Computed values

[r²SCAN] TiMoC2(11-20) surface in R-3m, No. 166, 6.1 Å film: theoretical electronic band gap = 0.0 eV
[PBE+D3(BJ)] Sn5ZnO6 in Pm: V/N = 17 Å3/atom
[GGA-PBEsol] ZnSnN2 in P-6m2 (remark: doubtful): density of states N(E) averaged over approximately EF ± 0.2 eV = 0.107 states/eV per atom
[DFT-LDA] ordered InSe0.5S0.5 in R3m, No. 160, Te replacing S (Te(S)), 1 in 7 (remark: doubtful: it includes the strain energy of another functional's geometry): ΔE_sub = 0.8 eV
[GGA-PBEsol] Hf8C3N5 in P-1, No. 2, neutral C antisite on the N site (C(N)) (site 3 of 3), 32-atom cell, from the pure elements: formation energy E_f = 2.2 eV
[PBE+D3(BJ)] ZrPCl in P3m1, No. 156, under +2.4% of biaxial strain in the (0001) plane: theoretical largest energy gap near the Fermi level = 1.792 eV, theoretical HOMO-LUMO energy gap ΔEHL = 1.792 eV
[DFT-LDA] RbLaCl4(11-20) surface in R-3m, No. 166, 10.2 Å film: electron affinity χ = 3.2 eV
[SevenNet-0 (machine-learned potential)] CuAu-ordered GaAlAs2 in P-4m2: V/N = 24 Å3/atom
[LAK] ordered Hf0.6Zr0.4N in R-3m, No. 166: density of states N(E) averaged over approximately EF ± 0.4 eV = 0.311 states/eV per atom
[PET-MAD-S 1.6 (machine-learned potential)] Na2TaVO6 in R3, No. 146: polycrystalline shear modulus in the Voigt-Reuss-Hill approximation = 39.81 GPa, Hill-averaged Young's modulus = 107.5 GPa, C11 = 223.3 GPa, C12 = 88.02 GPa, C13 = 63.95 GPa, C33 = 201.0 GPa
[GGA-PBE] ordered In0.25Ga0.25Al0.5P in P-4m2, No. 115, Bi replacing P (Bi(P)) (next to 2 Al and 2 Ga), 25% Bi: theoretical HOMO-LUMO energy gap ΔEHL = 0.148 eV
[PET-OMat-S (machine-learned potential)] ordered BiSbSe1.5Te1.5 in Cm, No. 8 (remark: without LO-TO splitting): top zone-centre optical mode = 173 1/cm
[GGA-PBEsol] FeCo3 in Fm-3m, No. 225: ρ = 9.005 g/cm3, average distance from each atom to its closest neighbor = 2.406 Å, lattice parameter a = 5.557 Å, average distance from Fe to its 8 nearest neighbors = 2.406 Å, average distance from Co to its 8 nearest neighbors = 2.406 Å
[GGA-PBE] ordered WGe0.5Si1.5(0 1 0) surface in Amm2, No. 38, 6.9 Å film (remark: doubtful): density of states N(E) averaged over approximately EF ± 0.2 eV = 0.647 states/eV per atom
[MACE-MPA-0+D3(BJ) (machine-learned potential)] YNbO4 in P2/c, No. 13, neutral O monovacancy (V(O)) (3-fold site), 24-atom cell, from the pure elements: formation energy E_f = 5.6 eV
[DFT-LDA] TiVSi4 in F222: density of states N(E) averaged over approximately EF ± 0.4 eV = 0.353 states/eV per atom
[GGA-PBE] HfGeO4 in Cmmm, No. 65: V/N = 11 Å3/atom [experiment: HfGeO4 (I41/a): volume = 10.34 Å³/atom (diffraction)]
[GGA-PBE] Cs2PdF6(1 1 0) surface in Fm-3m, No. 225, 12.6 Å film: electron affinity χ = 5.0 eV
[GGA-PBE] AgTaS3 in Cmcm, No. 63, neutral Ag antisite on the Ta site (Ag(Ta)), 30-atom cell, from the pure elements: formation energy E_f = 4.9 eV
[GGA-PBE] MnP-type IrSi(0 0 1) surface in Pnma, No. 62, 9.4 Å film: work function = 4.7 eV [experiment: IrSi (Pnma): work function = 5.08 eV (photoemission in UHV)]
[GGA-PBE] NbRuCoAl(1 1 0) surface in P4mm, No. 99, 4.3 Å film (remark: doubtful: it includes the strain energy of another functional's geometry): specific surface energy = 1.8 J/m2
[GGA-PBEsol] Na2TaAsO6 in R-3, No. 148: theoretical electronic band gap = 2.3 eV
[RPBE] NbVS2Se2, 2D form (remark: doubtful): work function = 5.3 eV
[GGA-PBEsol] CaMg14Nb in P-6m2, No. 187, neutral Mg self-interstitial (Mg(i)), 48-atom cell: density of states N(E) averaged over approximately EF ± 0.4 eV = 0.574 states/eV per atom
[GGA-PBE] TaN, (10-10)-oriented film, about 8 Å thick, with W for the outermost Ta: density of states N(E) averaged over approximately EF ± 0.2 eV = 0.750 states/eV per atom
[PBE+D3(BJ)] Pt3SSe5 in P31m, No. 157: lattice parameter a = 6.467 Å, c = 4.843 Å, ρ = 9.580 g/cm3, average distance from each atom to its closest neighbor = 2.476 Å, mean interlayer distance = 4.843 Å
[GGA-PBE] GaB2As3(1 0 0) surface in Imm2, No. 44, 5.4 Å film: ionisation energy = 5.3 eV
[GGA-PBE] rutile VO2 in P42/mnm, (100) surface, 11.3 Å film: work function = 5.6 eV [experiment: VO2 (P21/c): work function = 4.81 eV]
[r²SCAN] Sn3Ge in P-4m2, neutral Ge vacancy, under -1.6% of biaxial strain in the (001) plane, 32-atom cell, Ge-rich (remark: doubtful: it includes the strain energy of another functional's geometry): formation energy E_f = 2.1 eV
[GGA-PBEsol] MoSi in P2_13, No. 198: density of states N(E) averaged over approximately EF ± 0.2 eV = 0.687 states/eV per atom
[GGA-PBEsol] Zn3InAl6 in P1, No. 1: ρ = 4.711 g/cm3, average distance from each atom to its closest neighbor = 2.756 Å, lattice parameter a = 5.036 Å, length of lattice vector b = 5.585 Å, c = 6.493 Å, average distance from Zn to its 12 nearest neighbors = 2.862 Å
[GGA-PBEsol] Ti3VAl2C2 in P3m1, No. 156, Mn replacing Ti (Mn(Ti)) (site 3 of 3), 1 in 12: density of states N(E) averaged over approximately EF ± 0.4 eV = 0.477 states/eV per atom, spin polarization near the Fermi level = -0.59 %, net spin magnetisation per cell = 0.990 μ_B, largest local magnetic moment (spin contribution) = 0.985 μ_B